Simulation summary

## TaNb3V in Cm
PET-MAD-S 1.6 (machine-learned potential) results
arithmetic mean of the Voigt and Reuss shear moduli: 23.49 GPa
Young's modulus E in the Hill approximation: 66.44 GPa
highest zone-center phonon frequency of the computed cell: 193.2 cm-1
energy relative to the composition-weighted average of TaNb₄ and TaV₄ in their I4/m forms: 17.46 meV atom⁻¹
isotropic Poisson ratio (VRH): 0.414
speed of sound (longitudinal, polycrystalline): 4.049 km s⁻¹

## VH₄O₂BrCl in Cm
RS-DDH results
remark: not the ground state
largest on-site spin moment: 2.676 Bohr magnetons

## TaScN₂O in Ima2
MACE-MPA-0 (machine-learned potential) results
remark: doubtful
compression modulus: 225 GPa

## ZnLaSbN in R3m
GGA-PBEsol results
average DOS within approximately ±0.2 eV of the Fermi level: 0.378 states/eV per atom
average Fermi velocity: 5.228 10⁵ m/s
elastic tensor component C11: 91.78 GPa
elastic tensor component C12: 91.98 GPa
elastic tensor component C13: 50.45 GPa
elastic tensor component C33: 84.66 GPa

## 2H-tungsten(IV) sulfide, uniaxial [11-20] strain of +3%
rev-vdW-DF2 results
mean atomic volume: 18 Å^3/atom
observed: unstrained WS2 (P63/mmc): volume 17.68 Å³/atom (diffraction)

## Fe6Co4NiPd in C2/m
EAM (force field) results
remark: doubtful: it relaxed to a cell whose proportions differ from the given one's by over 8%
mean atomic volume: 12 Å^3/atom

## ordered ZnS₀.₅Se₀.₅ in P3m1
Stillinger-Weber (force field) results
mean atomic volume: 21 Å^3/atom

## Ga₃Ag₃S₃Te₂Se in P31m
r2SCAN meta-GGA results
computed band gap: 0.0 eV